First-principles data

Crystal; Space group; System; expt.; Functional; Remark; Result
Mg3ZnTe4; P-43m; -; -; PET-OMat-S+D3(BJ) (machine-learned potential); -; volume 31.8 Å³ per atom
tetragonal Nb2Co; I4/mcm, No. 140; (110)-plane biaxial strain: +1.5%; -; DFT-PBEsol; without LO-TO splitting; top optical phonon 305 cm⁻¹
monoclinic NiCoSi2; P21, No. 4; constrained to the IrCoSi2 lattice; -; optB88-vdW; -; density of states within about 0.2 eV of the Fermi level 0.467 states/eV per atom
tetragonal CoNi2Ga; P4/mmm, No. 123; under uniaxial strain of -3% in the [001] direction; -; rVV10; -; net moment 0.49 μB per atom
rhombohedral Mg3S2Se; R3m, No. 160; -; -; DFT-r2SCAN; -; theoretical band gap 3.50 eV
cubic Ir7Sn; Fm-3m, No. 225; -; -; SOGGA; -; volume 14.5 Å³ per atom
tetragonal YTi2TaO8; I-4m2, No. 119; -; -; PET-OMat-S+D3(BJ) (machine-learned potential); -; "lowest optical phonon at the zone centre (negative if imaginary) 112.6 cm⁻¹; mean lattice thermal conductivity at 300 K 3.180 W/(m K); lattice thermal conductivity across the c axis at 300 K 2.860 W/(m K); lattice thermal conductivity along the c axis at 300 K 3.820 W/(m K); mean lattice thermal conductivity at 300 K with a single isotope of each element 3.182 W/(m K)"
rhombohedral Ba2Al3Ag; R-3m, No. 166; -; -; DFT-r2SCAN; -; "density of states within about 0.2 eV of the Fermi level 0.524 states/eV per atom; Drude plasma energy (mean over directions) 4.148 eV; Drude plasma energy (in the basal plane) 4.025 eV; Drude plasma energy (along c) 4.383 eV; resistivity times mean free path, ρλ (mean over directions) 18.16 10⁻¹⁶ Ω m²; resistivity times mean free path, ρλ (in the basal plane) 20.03 10⁻¹⁶ Ω m²"
orthorhombic Zr3Ru6Sn2Ge; Immm, No. 71; -; -; DFT-r2SCAN; -; "density 10.18 g/cm³; mean distance to the nearest neighbour 2.728 Å; lattice constant a 4.507 Å; lattice constant b 6.377 Å; lattice constant c 13.51 Å; mean distance from Sn to its 8 nearest neighbours 2.778 Å"
ScNi4Au; F-43m; +1.2% uniaxial strain along [111]; unstrained ScNi4Au (MgSnCu4 type, F-43m): a = 6.828 Å (X-ray powder diffraction); DFT-r2SCAN; -; "lattice constant a 6.767 Å; density 10.22 g/cm³; mean distance to the nearest neighbour 2.517 Å; shortest distance from Au to its first shell of neighbours 2.792 Å; longest distance from Au to its first shell of neighbours 2.954 Å; mean transverse strain -0.329 %"
Ca3Ag2Zn; P2/m; -; -; HSE12; -; theoretical band gap 0.00 eV
PtCuAsS2; Cmc21; -; -; PET-MAD-S 1.6 (machine-learned potential); -; energy of formation -0.49 eV per atom
orthorhombic indium monosulfide; Pnnm, No. 58; -; a = 4.451, b = 10.65, c = 3.946 Å (orthorhombic, single crystal, 275 K, single-crystal X-ray diffraction, on the paper's own axes), density 5.18 g/cm³; DFT-r2SCAN; -; "lattice constant a 4.715 Å; lattice constant b 10.65 Å; lattice constant c 3.962 Å; density 4.903 g/cm³; mean distance to the nearest neighbour 2.525 Å; shortest distance from S to its first shell of neighbours 2.525 Å"
tetragonal BeAgVO4; I-4, No. 82; -; -; PET-OMat-S (machine-learned potential); -; "shear modulus (Hill average) 28.71 GPa; Young's modulus (Hill average) 75.36 GPa; elastic constant C11 110.8 GPa; elastic constant C12 44.62 GPa; elastic constant C13 49.67 GPa; elastic constant C33 94.56 GPa"
trigonal Ca3S2Se; P-3m1, No. 164; -; -; DFT-PBEsol; -; bulk modulus 58 GPa
β-WB; Cmcm; -0.5% uniaxial strain along [001]; -; DFT-PBEsol; without LO-TO splitting; top optical phonon 690 cm⁻¹
tetragonal TaRu3Si2; P4/mmm, No. 123; -; -; vdW-DF-cx; -; density of states within about 0.4 eV of the Fermi level 0.514 states/eV per atom
tetragonal MnIr2Ga; P4/mmm, No. 123; -; -; DFT-r2SCAN; -; energy of formation -0.48 eV per atom
trigonal Ga4AlBAs6; P3m1, No. 156; -; -; DFT-HSE06; -; theoretical smallest direct gap 0.711 eV
orthorhombic InGaS3; Cmc21, No. 36; +1.5% biaxial (010) strain at constant perpendicular cell length; -; PET-OMat-S+D3(BJ) (machine-learned potential); -; "energy relative to the unstrained cell 4.311 meV/atom; mean in-plane stress, positive in tension 1.997 GPa"
orthorhombic Ta3Co4Rh; Cmmm, No. 65; -; -; DFT-PBEsol; -; "transverse speed of sound in a polycrystal 2.087 km/s; elastic Debye temperature 297.3 K"
cubic ScIrCo4; F-43m, No. 216; -; -; DFT-HSE06; -; net moment 1.27 μB per atom
tetragonal CaZn2Si2; I4/mmm, No. 139; -; -; DFT-r2SCAN; -; density of states within about 0.4 eV of the Fermi level 0.185 states/eV per atom
tetragonal Hg8SeTe7; P-42m, No. 111; -; -; HISS; -; theoretical smallest direct gap 0.225 eV